First-principles data

| crystal | symmetry | experimental value | theory | remark | result |
|---|---|---|---|---|---|
| orthorhombic CuIn₂TiO₆ | Pmmn, no. 59 | - | r2SCAN+U | - | largest site-resolved magnetic moment 0.66 Bohr magnetons; magnetic polarization J 0.00 T; energy of the lowest non-ferromagnetic order relative to the ferromagnetic state -7 meV per magnetic atom |
| ZnNi2O4 | I41/a | - | r2SCAN+U | - | largest site-resolved magnetic moment 1.00 Bohr magnetons; magnetic polarization J 0.34 T; energy of the lowest non-ferromagnetic order relative to the ferromagnetic state 7.8 meV per magnetic atom |
| trigonal NiAs₂O₆ | P3̄1m, no. 162 | ordered moment = 2.11 μB (for Ni, neutron powder diffraction) | r2SCAN+rVV10 | - | largest site-resolved magnetic moment 1.70 Bohr magnetons; magnetic polarization J 0.00 T; energy of the lowest non-ferromagnetic order relative to the ferromagnetic state -11 meV per magnetic atom |
| hexagonal Gd₃Mg₅Ag | P6̄2m, no. 189 | - | PBE | - | largest site-resolved magnetic moment 7.15 Bohr magnetons; magnetic polarization J 1.15 T; absolute spin polarisation at the Fermi level 43 %; energy of the lowest non-ferromagnetic order relative to the ferromagnetic state 25.3 meV per magnetic atom |
| Rb2LiFeCl6 | P4/mbm | - | r2SCAN+U+rVV10 | - | largest site-resolved magnetic moment 3.97 Bohr magnetons; magnetic polarization J 0.00 T; energy of the lowest non-ferromagnetic order relative to the ferromagnetic state -118 meV per magnetic atom |
| BaYCuCoO5 | P4mm | - | r2SCAN | - | largest site-resolved magnetic moment 2.57 Bohr magnetons; magnetic polarization J 0.00 T; energy of the lowest non-ferromagnetic order relative to the ferromagnetic state -176 meV per magnetic atom |
| monoclinic Cr₃F₈ | C2/m, no. 12 | - | r2SCAN+U | - | largest site-resolved magnetic moment 3.01 Bohr magnetons; magnetic polarization J 0.00 T; energy of the lowest non-ferromagnetic order relative to the ferromagnetic state -3 meV per magnetic atom |
| Mn3TiO6 | R3 | - | r2SCAN+U | - | largest site-resolved magnetic moment 4.12 Bohr magnetons; magnetic polarization J 0.33 T; energy of the lowest non-ferromagnetic order relative to the ferromagnetic state -23 meV per magnetic atom |
| monoclinic KGdPdO₃ | C2/m, no. 12 | - | r2SCAN+rVV10 | - | largest site-resolved magnetic moment 6.84 Bohr magnetons; magnetic polarization J 0.00 T; energy of the lowest non-ferromagnetic order relative to the ferromagnetic state -2 meV per magnetic atom |
| CsCrFeP2 | I-4m2 | - | PBEsol | the magnetic order is undecided | largest site-resolved magnetic moment 1.58 Bohr magnetons; magnetic polarization J 0.00 T; absolute spin polarisation at the Fermi level 0.0 %; energy of the lowest non-ferromagnetic order relative to the ferromagnetic state -1 meV per magnetic atom |
| cubic PdCr₂Se₄ | Fd3̄m, no. 227 | - | r2SCAN | - | largest site-resolved magnetic moment 2.85 Bohr magnetons; magnetic polarization J 0.41 T; absolute spin polarisation at the Fermi level 24 %; energy of the lowest non-ferromagnetic order relative to the ferromagnetic state 39 meV per magnetic atom |
| NiCoVSe4 | Imma | - | r2SCAN | - | largest site-resolved magnetic moment 2.15 Bohr magnetons; magnetic polarization J 0.01 T; absolute spin polarisation at the Fermi level 68 % |
| tetragonal Mg₂MnF₆ | P4₂/mnm, no. 136 | - | r2SCAN | the magnetic order is undecided | largest site-resolved magnetic moment 4.22 Bohr magnetons; magnetic polarization J 0.56 T; energy of the lowest non-ferromagnetic order relative to the ferromagnetic state 0.0 meV per magnetic atom |
| rhombohedral Ag₂TcBr₆ | R3̄, no. 148 | - | r2SCAN+rVV10 | - | largest site-resolved magnetic moment 2.12 Bohr magnetons; magnetic polarization J 0.00 T; energy of the lowest non-ferromagnetic order relative to the ferromagnetic state -19 meV per magnetic atom |
| rhombohedral PbMn₂O₃(CO₃) | R3, no. 146 | - | r2SCAN+rVV10 | the magnetic order is undecided | largest site-resolved magnetic moment 4.16 Bohr magnetons; magnetic polarization J 0.30 T; energy of the lowest non-ferromagnetic order relative to the ferromagnetic state -48 meV per magnetic atom |
| tetragonal Co₂RhPt₂ | P4/m, no. 83 | - | r2SCAN | - | largest site-resolved magnetic moment 2.22 Bohr magnetons; magnetic polarization J 0.98 T; absolute spin polarisation at the Fermi level 45 %; energy of the lowest non-ferromagnetic order relative to the ferromagnetic state 47 meV per magnetic atom |
| trigonal LiCrTe₂ | P3̄m1, no. 164 | ordered moment = 2.36 μB (for Cr, 4 K, neutron powder diffraction) | r2SCAN+rVV10 | - | largest site-resolved magnetic moment 3.19 Bohr magnetons; magnetic polarization J 0.00 T; energy of the lowest non-ferromagnetic order relative to the ferromagnetic state -4 meV per magnetic atom |
| BaRhPdAs2 | I4/mmm | - | r2SCAN | the magnetic order is undecided | largest site-resolved magnetic moment 0.29 Bohr magnetons; magnetic polarization J 0.04 T; absolute spin polarisation at the Fermi level 14 %; energy of the lowest non-ferromagnetic order relative to the ferromagnetic state 0.1 meV per magnetic atom |
| tetragonal CoRh₈ | I4/mmm, no. 139 | - | r2SCAN | - | largest site-resolved magnetic moment 2.15 Bohr magnetons; magnetic polarization J 0.00 T; absolute spin polarisation at the Fermi level 0.0 %; energy of the lowest non-ferromagnetic order relative to the ferromagnetic state -55 meV per magnetic atom |
| hexagonal TaCo₃ | P6₃/mmc, no. 194 | - | r2SCAN | - | largest site-resolved magnetic moment 0.89 Bohr magnetons; magnetic polarization J 0.46 T; absolute spin polarisation at the Fermi level 92 %; energy of the lowest non-ferromagnetic order relative to the ferromagnetic state 38 meV per magnetic atom |
| rhombohedral MgNiS₂ | R3̄m, no. 166 | - | r2SCAN+rVV10 | - | largest site-resolved magnetic moment 1.45 Bohr magnetons; magnetic polarization J 0.00 T; energy of the lowest non-ferromagnetic order relative to the ferromagnetic state -24 meV per magnetic atom |
| tetragonal Mn₂TlAsTe | P4/nmm, no. 129 | - | r2SCAN+rVV10 | - | largest site-resolved magnetic moment 3.98 Bohr magnetons; magnetic polarization J 0.00 T; energy of the lowest non-ferromagnetic order relative to the ferromagnetic state -380 meV per magnetic atom |
| triclinic Cs₅MnS₃I | P1, no. 1 | - | PBE | - | largest site-resolved magnetic moment 3.91 Bohr magnetons; magnetic polarization J 0.00 T; energy of the lowest non-ferromagnetic order relative to the ferromagnetic state -3 meV per magnetic atom |
| Ti2MnCo3Sb3 | Imm2 | - | PBE | - | largest site-resolved magnetic moment 3.31 Bohr magnetons; magnetic polarization J 0.23 T; absolute spin polarisation at the Fermi level 100 %; energy of the lowest non-ferromagnetic order relative to the ferromagnetic state 7 meV per magnetic atom |